Calculated properties

[PBEsol] Ti₂V₃C₄ (titanium vanadium carbide) (C2/m), pressurized to 12 GPa: density of electronic states g(E) within roughly 0.2 eV on either side of the Fermi level = 0.396 states/eV per atom
[PBEsol] intermetallic TiHg (P4/mmm): density of electronic states g(E) within roughly 0.4 eV on either side of the Fermi level = 1.108 states/eV per atom, spin polarization near the Fermi level = -9.05 %, max. atomic spin moment ms = 0.426 Bohr magnetons
[r²SCAN+D3(BJ)] Hf3Te2 (I4/mmm), +0.75% biaxial strain in the (001) plane (remark: without LO-TO splitting): highest phonon wavenumber at q = 0 (without LO–TO splitting) = 177 1/cm
[HSE06] intermetallic Pt₃Au₂ (P3̄m1): volume = 16.1 Å^3/atom
[r²SCAN+D3(BJ)] Ge₄AsP₃Se₄ (P1): calculated band-gap energy = 0.67 eV
[optB88-vdW] PtTe₅ (platinum telluride) (Cmmm), pressurized to 3 GPa: volume = 28.5 Å^3/atom
[r²SCAN] CuPN₂ (I4̄2d), uniaxial [001] strain of +1.6%: lattice parameter a = 4.433 Å, unit-cell parameter c = 7.794 Å, density = 5.313 g/cm³, nearest-neighbor distance averaged over all atoms = 1.759 Å, d_min(N–first shell) = 1.647 Å, largest N–ligand distance in the first coordination shell = 1.647 Å [experimental value: unstrained CuPN2 (I-42d): a = 4.503, c = 7.616 Å (powder X-ray diffraction)]
[PBEsol+DMFT] intermetallic Sc₄NiIr₃ (I4/mmm): maximum dynamically screened moment of a d shell in the paramagnetic state = 0.105 Bohr magnetons, largest instantaneous d-shell moment m_inst = 1.003 Bohr magnetons, quasiparticle mass enhancement = 1.104
[HSE06] orthorhombic Cu₂CdGeS₄: highest Γ-point phonon frequency of the simulation cell = 401.6 1/cm
[mBEEF] intermetallic Mn₂CoGa (F4̄3m), biaxial ε∥ = +1.2%, (001) plane: total magnetic moment per atom = 2.00 μ_B/atom [experimental value: unstrained Mn2CoGa (F-43m): saturation moment per atom = 0.5125 μB (polycrystal, 5 K, SQUID VSM magnetisation)]
[HSE03] FrPtF6 (R-3m), +1% biaxial strain in the (0001) plane (remark: doubtful: the run may have ended in a false, metastable or unconverged electronic or spin state): density of electronic states g(E) within roughly 0.2 eV on either side of the Fermi level = 1.782 states/eV per atom, strain-induced change in total energy = 11.96 meV/atom, direction-averaged in-plane stress σip (positive for tension) = 0.180 GPa
[HSE06] intermetallic PtLi₂In (P4/mmm): density of electronic states g(E) within roughly 0.2 eV on either side of the Fermi level = 0.311 states/eV per atom, ⟨vF⟩ = 8.885 10⁵ m/s
[HSEsol] cubic LaFeO3 (Pm-3m): max. atomic spin moment ms = 4.143 Bohr magnetons [experimental value: LaFeO3 (Pnma): ordered moment = 4 μB (for Fe, 290 K, neutron powder diffraction)]
[PBEsol0] HfSSe (P3m1), at 8 GPa: calculated band-gap energy = 1.19 eV
[PBEsol] Al3PAsSb (P3m1), +1.6% biaxial strain in the (11-20) plane: strain-induced change in total energy = 5.218 meV/atom, direction-averaged in-plane stress σip (positive for tension) = 2.182 GPa
[PBEsol] TiW₃CN₃ (Pmm2): density of electronic states g(E) within roughly 0.2 eV on either side of the Fermi level = 0.276 states/eV per atom, G_VRH = 256.8 GPa, polycrystalline Young's modulus (Hill) = 628.3 GPa, polycrystalline Poisson's ratio ν (Hill average) = 0.223, vL (polycrystal) = 7.265 km/s, vt (polycrystal) = 4.336 km/s